Calculated properties

Mn₃GaN (#221) (nonmagnetic calculation) was studied in DFT-PBEsol, where its length of lattice vector a equals 3.710 Å, its density ρ equals 8.082 g/cm³ and its nearest-neighbor distance averaged over all atoms equals 2.009 Å. When Mn3GaN (Pm-3m) is measured, a = 3.898 Å (diffraction).
Within MACE-MPA-0 (machine-learned potential), TiRuIr₂O₈ (#47) is found to have a lowest q = 0 optical phonon frequency ν_opt (minus sign if imaginary) of -203.6 cm⁻¹.
A sheet of AsNbS₄ was studied in DFT-r2SCAN (remark: doubtful: it includes the strain energy of another functional's geometry), where its E_form equals -0.43 eV per atom.
Within PBE+U, GdBi₃Fe₄O₁₂ (#6) is found to have a volume per atom of 12.2 Å³ per atom.
GeSb₂Se₂Te₂ (#166) (ε_biax = +3% in the (0001) plane, all other strains zero) was studied in DFT-r2SCAN, where its electronic DOS in a window of about ±0.2 eV centered on the Fermi energy equals 0.095 states/eV per atom, its total energy per atom referenced to zero strain equals 16.88 meV/atom and its average in-plane stress (tensile positive) equals 3.136 GPa.
Ru₂Rh (#15) (under uniaxial strain of +2.4% in the [001] direction, other dimensions fixed) was studied in DFT-r2SCAN, where its electronic DOS in a window of about ±0.2 eV centered on the Fermi energy equals 0.887 states/eV per atom, its total energy per atom referenced to zero strain equals 12.06 meV/atom and its applied uniaxial stress (σ > 0 for tension) equals 11.90 GPa.
ReWS3Te (P3m1) was studied in rev-vdW-DF2, where its E_form equals -0.41 eV per atom.
Within DFT-PBEsol, HfSnO₄ (#65) (-0.8% (010) biaxial strain) is found to have a total energy per atom referenced to zero strain of 3.085 meV/atom and an average in-plane stress (tensile positive) of -4.710 GPa.
Hg₂SSe (#156) was studied in PET-OMat-S (machine-learned potential), where its volume per atom equals 28.9 Å³ per atom.
Within DFT-PBEsol, Hf2HgN2 (P4mm) is found to have an electronic DOS in a window of about ±0.2 eV centered on the Fermi energy of 0.331 states/eV per atom.
Within DFT-PBEsol, a sheet of TiSSe (-1.5% uniaxial strain in its plane, at right angles to a shortest lattice vector) is found to have an electronic DOS in a window of about ±0.2 eV centered on the Fermi energy of 0.281 states/eV per atom, a total energy per atom referenced to zero strain of 1.571 meV/atom and a uniaxial stress as force per unit width (positive for tension) of -0.949 N/m.
Pd2Co3 (R-3m) was studied in DFT (LDA), where its magnetization M equals 1.17 μB/atom.
Within DFT-PBEsol, GeSi₃O₈ (#12) (+1.6% (001) biaxial strain) is found to have a length of lattice vector a of 8.652 Å, a lattice constant b of 5.581 Å, a lattice parameter c of 4.205 Å, a density ρ of 4.660 g/cm³, a nearest-neighbor distance averaged over all atoms of 1.802 Å and a shortest Ge–X distance (X in the first shell) of 1.883 Å.
Th2N2BrCl (P21/m) (+3% biaxial strain in the (001) plane, other dimensions held) was studied in r2SCAN+rVV10, where its theoretical minimum vertical band gap equals 3.245 eV.
SrBaHf₂O₆ (#123) was studied in HSE06@PBE, where its theoretical band gap Eg equals 5.47 eV.
Within DFT-PBE, Ti2NbN3 (P-3m1) is found to have a volume per atom of 10.0 Å³ per atom.
TaW₃S₆Te₂ (#187) was studied in PBE+D3(BJ), where its length of lattice vector a equals 3.262 Å, its lattice parameter c equals 25.01 Å, its density ρ equals 8.504 g/cm³, its nearest-neighbor distance averaged over all atoms equals 2.505 Å, its shortest S–X distance (X in the first shell) equals 2.431 Å and its longest S bond length in the first coordination shell equals 2.458 Å.
Fe₅Co₂Pd₃ (#123) was studied in MACE-MPA-0 (machine-learned potential), where its elastic stiffness c44 equals 99.96 GPa.
Within DFT-PBEsol, Pd3NiGeSi3 (Pm) is found to have an E_form of -0.56 eV per atom.
Nb₂SiAs (#194) was studied in DFT-r2SCAN, where its volume per atom equals 17.5 Å³ per atom.
Within DFT-PBEsol, Zn₂InAlO₅ (#194) (-1% (0001) biaxial strain) is found to have a volume per atom of 11.2 Å³ per atom.
TiTaAl₂ (#47) was studied in DFT-PBE, where its bulk modulus K equals 137 GPa.
Within DFT-PBE, Y₂InGa₅ (#139) is found to have a volume per atom of 20.6 Å³ per atom.
Within rev-vdW-DF2, Sb₆Se₂Te₇ (#12) is found to have a volume per atom of 31.6 Å³ per atom.
Within MACE-MPA-0 (machine-learned potential), Ti4S2Se3Te3 (P3m1) (remark: doubtful: it includes the strain energy of another functional's geometry) is found to have an E_form of -0.90 eV per atom.
In₂GeSiO₇ (#8) was studied in SevenNet-0 (machine-learned potential), where its volume per atom equals 12.9 Å³ per atom.
Within PET-OMAD-S (machine-learned potential), Nb3AsP2 (C2) (+2.4% biaxial strain in the (100) plane, other dimensions held) is found to have a total energy per atom referenced to zero strain of 21.41 meV/atom and an average in-plane stress (tensile positive) of 8.380 GPa.
Within DFT-r2SCAN, a sheet of In₂TeSe is found to have an electron affinity (EA) of 3.72 eV.
SnSi3C2Ge2 (Cm) (+0.5% biaxial strain in the (001) plane) was studied in DFT-r2SCAN, where its length of lattice vector a equals 11.70 Å, its lattice constant b equals 3.639 Å, its lattice parameter c equals 6.317 Å, its density ρ equals 4.660 g/cm³, its nearest-neighbor distance averaged over all atoms equals 2.062 Å and its shortest Si–X distance (X in the first shell) equals 1.899 Å.
CdHgSe₂ (#115) was studied in Stillinger-Weber (force field), where its volume per atom equals 27.9 Å³ per atom.
Within PBE+D3(BJ), TiMo₃S₈ (#187) is found to have a volume per atom of 17.5 Å³ per atom.
Within PET-OMat-S (machine-learned potential), Fe₆PdNi (#123) (remark: doubtful: it relaxed to a cell whose proportions differ from the given one's by over 8%) is found to have a volume per atom of 12.2 Å³ per atom.